TPSS gives a neutral native Sb interstitial in Ra2MgSb2 [Ibam] (30-atom cell) (remark: doubtful: the moment doesn't fit the electron count, so bands are partly filled on this k-mesh) a net spin moment of the cell of 0.833 μB and a largest spin moment on one atom of 0.143 μB. PBEsol+DMFT gives Co2FeIn [Immm] a calculated band gap of 0.0 eV. PBEsol predicts that the (001) surface of Co2Pt3Ni4 [C2/m] (11.1 Å film) has a density of states within about 0.2 eV of the Fermi level of 1.184 states/eV per atom, a spin polarisation near the Fermi level of -58.80 % and a largest spin moment on one atom of 1.902 μB. HSE06 gives Ge-site Pb (site 3 of 3) in ordered Ge0.75Si0.25 [Pmma] (1 in 24) a calculated widest gap near the Fermi level of 0.757 eV and a calculated gap between filled and empty levels of 0.757 eV. r2SCAN gives ordered PdPtNi2Si0.5Ge1.5 [Pm] a formation energy of -0.5 eV/atom. r2SCAN gives MgYAu2 [P4/mmm] a density of states within about 0.4 eV of the Fermi level of 0.467 states/eV per atom, a shear modulus (Hill average) of 33.30 GPa, a Young's modulus (Hill average) of 88.57 GPa, an elastic constant C11 of 117.7 GPa, an elastic constant C12 of 59.18 GPa and an elastic constant C13 of 75.19 GPa. HSE06 predicts that a (110) slab of Fe3Pt2Pd [P4/mmm] (7.6 Å film) (remark: doubtful: it includes the strain energy of another functional's geometry) has a surface energy of 1.9 J/m2. DD-r2SCANH predicts that a neutral Bi vacancy (site 1 of 2) in CsRbMg2Bi2 [P4mm] (24-atom cell) (remark: doubtful) has a net spin moment of the cell of 1 μB. r2SCAN+D3(BJ) predicts that HfNb2Te6 [C2/m] has a volume of 28 Å³/atom. HSE06 predicts that a (100) slab of Y8RuCu2 [C2/m] (8.1 Å film) has a density of states within about 0.2 eV of the Fermi level of 0.715 states/eV per atom. Stillinger-Weber (force field) gives a (11-20) slab of CdZn2S2Se [R3m] (9.8 Å film) a surface energy of 0.9 J/m2. r2SCAN predicts that Te-site As in Na3TeF [R-3m] (1 in 7) has a substitution energy of 2.7 eV. HSE06 gives MgAuBiTe3 [P2_1/m] a density of states within about 0.4 eV of the Fermi level of 0.231 states/eV per atom. HSE06 gives a neutral Au interstitial in AuCu5Sn5Bi [P1] (24-atom cell) a density of states within about 0.4 eV of the Fermi level of 0.294 states/eV per atom. PBEsol gives TiNi2Ga [P4/mmm] a density of states within about 0.4 eV of the Fermi level of 0.796 states/eV per atom. HISS+SOC gives chalcopyrite magnesium germanium arsenide a calculated widest gap near the Fermi level of 1.932 eV and a calculated gap between filled and empty levels of 1.932 eV. HISS gives ErTl [Pm-3m] a density of states within about 0.2 eV of the Fermi level of 0.475 states/eV per atom, a spin polarisation near the Fermi level of 3.83 % and a largest spin moment on one atom of 3.134 μB. r2SCAN+D3(BJ) gives the (11-20) surface of AuGaS2 [R-3m] (3.6 Å film) a calculated band gap of 2.8 eV. PBEsol predicts that Pt-site Ni in MnPtGe [P-6m2] (1 in 12) has a density of states within about 0.4 eV of the Fermi level of 0.502 states/eV per atom, a spin polarisation near the Fermi level of -25.36 %, a net spin moment of the cell of 42.1 μB and a largest spin moment on one atom of 3.596 μB. r2SCAN gives a neutral Ti monovacancy (site 3 of 3) in Ti4Mo3Al9 [P4/mmm] (32-atom cell, from the pure elements) a formation energy of 1.7 eV. HSE03 predicts that Mn3BeSe4 [P-43m] (remark: not the ground state) has a calculated band gap of 1.9 eV. PBEsol predicts that Bi substituting for Sb in Hf5GaSb3 [P63/mcm] (1 in 12) has a density of states within about 0.4 eV of the Fermi level of 0.414 states/eV per atom. SOGGA11-X gives Te-site Se (site 1 of 2) in ordered Mg0.5Cd0.5Te [Pmc2_1] (6.25% Se) a calculated widest gap near the Fermi level of 3.986 eV and a calculated gap between filled and empty levels of 3.986 eV. HSE06 gives a film, in (10-10) orientation, of Zr6CuAs2 (about 13 Å thick (on the ordered crystal's own axes)) a density of states within about 0.2 eV of the Fermi level of 0.661 states/eV per atom. HSE06 gives a (110) slab of Cd2Mn3O8 [C2/m] (10.0 Å film) (remark: not the ground state) a largest spin moment on one atom of 2.777 μB. PBEsol gives Sb substituting for Se in Ag2InGaSe2Te2 [C2] (1 in 8) (remark: doubtful) a net spin moment of the cell of 0.125 μB and a largest spin moment on one atom of 0.026 μB. BEEF-vdW gives a (100) slab of Pd3In2As [Cmc2_1] (17.4 Å film) (remark: doubtful: the cells may differ in a second way, such as a distortion that only some of them made, so their differences needn't come from the stated change) a work function of 4.3 eV. PBEsol predicts that CaMgCu [P4/nmm] has a volume of 22 Å³/atom. PBEsol gives a (110) slab of SnSe (tin monoselenide) [I4/mmm] (9.1 Å film) an electron affinity of 4.2 eV. As measured, SnSe (orthorhombic (GeS-type, Pnma)) has an electron affinity of 4.03 eV ((100) face, photoemission plus optical absorption). r2SCAN gives Ag-site W in Ti2Ag [I4/mmm] (1 in 9) a density of states within about 0.4 eV of the Fermi level of 0.644 states/eV per atom. HSE06 gives a neutral Ti vacancy (site 3 of 4) in Ti4Pt3NiGe4 [R3m] (36-atom cell, from the pure elements) a formation energy of 4.8 eV. BLYP gives Au4In3Sb [Pmm2] a density of states within about 0.4 eV of the Fermi level of 0.413 states/eV per atom.